DFT results

hessite (silver telluride) (biaxially strained by +0.75% in the (001) plane) was studied in r²SCAN, where its lattice constant a equals 8.062 Å, its lattice constant b equals 4.531 Å, its lattice constant c equals 9.012 Å, its density equals 8.185 g/cm³, its mean distance to the nearest neighbour equals 2.863 Å and its shortest distance from Te to its first shell of neighbours equals 2.859 Å. Measurements on Ag2Te (monoclinic beta phase, P21/c) find a = 8.162, b = 4.467, c = 8.973 Å (P21/c setting, on the paper's own axes). Measurements on unstrained Ag2Te (hessite, P21/c) find a density of 8.4 g/cm³ (calculated from X-ray cell).
Within GFN1-xTB (tight binding), CdBi$_4$Te$_7$ (space group P-3m1) (remark: without LO-TO splitting) is found to have a top optical phonon of 184 cm-1.
Within HSE06@PBE, Na$_2$SrGeS$_4$ (space group I-42m) (uniaxial [001] strain of -1.5%) is found to have a calculated band gap of 3.67 eV. In experiments on unstrained Na2SrGeS4 (R3c), the optical gap is 3.8 eV (at an unstated temperature, from the absorption edge).
Within PBE, GeSi$_5$C$_5$Sn (space group R3) is found to have a volume of 12.9 Å³/atom.
ordered Si$_{0.125}$Ge$_{0.875}$ (space group P-43m) (biaxially strained by -1% in the (110) plane) was studied in GFN1-xTB (tight binding) (remark: without LO-TO splitting), where its top optical phonon equals 320 cm-1.
Within PET-OMat-S (machine-learned potential), In (space group Fm-3m) is found to have an elastic constant C11 of 26.67 GPa, an elastic constant C12 of 38.25 GPa and an elastic constant C44 of 21.03 GPa.
Pt$_2$Si$_3$ (space group P-3m1) was studied in SevenNet-l3i5 (machine-learned potential), where its lowest optical phonon at the zone centre (negative if imaginary) equals 25.22 cm⁻¹.
HfTaNb$_2$N$_4$ (space group P2/m) (external pressure of 5 GPa) was studied in SCAN, where its density of states within about 0.2 eV of the Fermi level equals 0.365 states/eV per atom.
GeSc$_2$S$_4$ (space group I-4m2) was studied in PBE, where its volume equals 20.8 Å³/atom.
Within PBE, wurtzite indium antimonide (remark: without LO-TO splitting) is found to have a top optical phonon of 166 cm-1. When InSb (zinc blende, F-43m) is measured, the highest zone-centre phonon is 180 cm⁻¹ (Raman spectroscopy).
tungsten was studied in PW91, where its volume equals 16.1 Å³/atom. In experiments on it, the volume is 15.85 Å³/atom (diffraction).
Within PBE+D3(BJ), molybdenum mononitride (space group I4/mmm) is found to have a volume of 11.4 Å³/atom. In experiments on MoN (P63mc), the volume is 10.01 Å³/atom (diffraction).